## willemite-II silicon nitride
PET-OMAD-S+D3(BJ) (machine-learned potential) results
average volume per atom: 9 Å³ per atom
expt.: Si3N4 (P63/m): volume 10.39 Å³/atom (150 K, diffraction)

## monoclinic ordered WS1.5Se0.5 (Cm), nanosheet, 3-layer slab
r2SCAN meta-GGA results
computed minimum direct band gap: 1.278 eV

## indium aluminum gallium selenide In3Al2GaSe6, nanosheet
HSE06 hybrid DFT results
remark: doubtful: it includes the strain energy of another functional's geometry
alloy formation energy referenced to the corresponding InGaSe2 and InAlSe2 sheets: -3.011 meV/atom

## orthorhombic ordered MgSe0.5Te0.5 (Pmn21), point defect V_Mg (q = 0) (next to 1 Se and 3 Te), 32-atom simulation cell
r2SCAN meta-GGA results
computed largest energy gap near the Fermi level: 1.156 eV
computed highest occupied to lowest unoccupied eigenvalue gap: 0.864 eV

## maldonite (Au2Bi), point defect V_Au (q = 0), Au-rich environment, 24 atoms per supercell
DFT (PBE) results
E_form: 1.0 eV

## monoclinic tantalum niobium oxide TaNbO5 (Pm), point defect Cl_O (next to 2 Ta), 1 in every 20 substituted
r2SCAN meta-GGA results
substitutional energy: 3.5 eV

## tetragonal tungsten titanium oxide WTiO4 (P-421m)
DFT (PBEsol) results
length of lattice vector a: 4.763 Å
cell length c: 5.726 Å

## monoclinic ordered GeS0.4Te0.6(010) slab (Cm), film thickness 6.0 Å
DFT (PBEsol) results
CBM depth below vacuum: 4.3 eV

## low quartz (silica), (0001) face, film thickness 7.4 Å
DFT (PBEsol) results
remark: doubtful: it includes the strain energy of another functional's geometry
γ_surf: 2.3 J/m^2
expt.: SiO2 (quartz, P3121): mean surface energy 0.78 J/m² (powder)

## trigonal WSSe (P-3m1), nanosheet, 2-layer slab
r2SCAN meta-GGA results
computed minimum direct band gap: 1.823 eV
expt.: WSSe (alloy, P63/mmc): optical gap 1.77 eV (1 layer, micro-photoluminescence peak)

## orthorhombic ordered Zr0.5Ti0.5N(001) slab (Pmmn), film thickness 12.4 Å
DFT (PBE) results
remark: doubtful: it includes the strain energy of another functional's geometry
γ_surf: 2.8 J/m^2

## rhombohedral CsRbO6Cl2 (R3m), point defect Te_Cl (site 2 of 2), 1 in every 6 substituted
DFT (PBE) results
net spin magnetisation per cell: 1 Bohr magnetons
maximum site-projected spin moment: 0.200 Bohr magnetons

## trigonal Ga2NP (P3m1)
DFT (PBEsol) results
N(E) within ~0.4 eV of EF: 0.077 states/eV per atom

## vanadium dioxide(R), (100) face, film thickness 9.1 Å
revPBE results
N(E) within ~0.2 eV of EF: 0.661 states/eV per atom

## tetragonal ordered Hg0.2Mg0.8Te(100) slab (I-4), film thickness 20.4 Å
r2SCAN meta-GGA results
γ_surf: 0.5 J/m^2

## InGaSeTe (R3m), sheet, 3 layers
PBE+D3(BJ) results
remark: doubtful
ionization potential (IP): 5.2 eV